1. monoclinic MgCd2ZnO4 (space group Pm, monoclinic), applied [100]–[010] shear of +1.8%: HSE06@PBE calculated smallest direct gap 2.034 eV
2. orthorhombic MoCrO6 (space group Amm2, orthorhombic): HSE06 hybrid DFT calculated smallest direct gap 3.381 eV
3. orthorhombic Pb2BiNbO6 (space group Pmm2, orthorhombic): DFT-LDA calculated smallest direct gap 1.589 eV
4. rhombohedral Li4PtPdF12 (space group R-3m, rhombohedral): SCAN calculated smallest direct gap 2.175 eV
5. B1 lead selenide, biaxially strained by +1.6% in the (001) plane, cell otherwise fixed: HSE06 hybrid DFT calculated smallest direct gap 0.980 eV; vs experimental value: unstrained PbSe (rocksalt, Fm-3m): smallest direct gap 0.29 eV (300 K, direct)
6. α-Al2O3 (space group R-3c): HSE06 hybrid DFT calculated smallest direct gap 7.684 eV; vs experimental value: band gap 8.8 eV (α (sapphire))
7. BN (space group F-43m), -1.5% uniaxial strain along [111]: HSE06 hybrid DFT calculated smallest direct gap 10.41 eV; vs experimental value: BN (hexagonal (layered), P63/mmc): smallest direct gap 6.42 eV (film, 300 K, photocurrent excitation spectroscopy)
8. cubic ordered AlAs0.75P0.25 (space group P-43m, cubic): GGA-PBE calculated smallest direct gap 1.384 eV
9. W4S3Se4Te (space group P3m1), at 0.5 GPa: rev-vdW-DF2 calculated smallest direct gap 0.619 eV
10. trigonal MgCdZnO3 (space group P3m1, trigonal), +4.5% [0001] uniaxial strain, lateral dimensions fixed: GW (G₀W₀@PBE) calculated smallest direct gap 0.963 eV
11. Al3PSb2 (space group P3m1), on the lattice of Ga3PSb2: HSE06 hybrid DFT calculated smallest direct gap 1.027 eV
12. Ba2YTaO6 (space group Fm-3m): WC calculated smallest direct gap 3.379 eV; vs experimental value: band gap 4.6 eV (powder, diffuse reflectance)
13. orthorhombic LaZrNO2 (space group Pmma, orthorhombic), at a pressure of 10 GPa: HSE06@PBE calculated smallest direct gap 2.563 eV; vs experimental value: LaZrNO2 (Pnma) at ambient pressure: band gap 2.8 eV
14. trigonal ordered AlSe0.75S0.25 (space group P3m1, trigonal), under uniaxial strain of +1% in the [11-20] direction: GGA-PBE calculated smallest direct gap 2.138 eV
15. ZrPtS4 (space group P2/m), -3% biaxial strain in the (100) plane: GW (G₀W₀@PBEsol) calculated smallest direct gap 1.320 eV
16. rhombohedral BiGaO3 (space group R-3c, rhombohedral): GGA-PBE calculated smallest direct gap 2.574 eV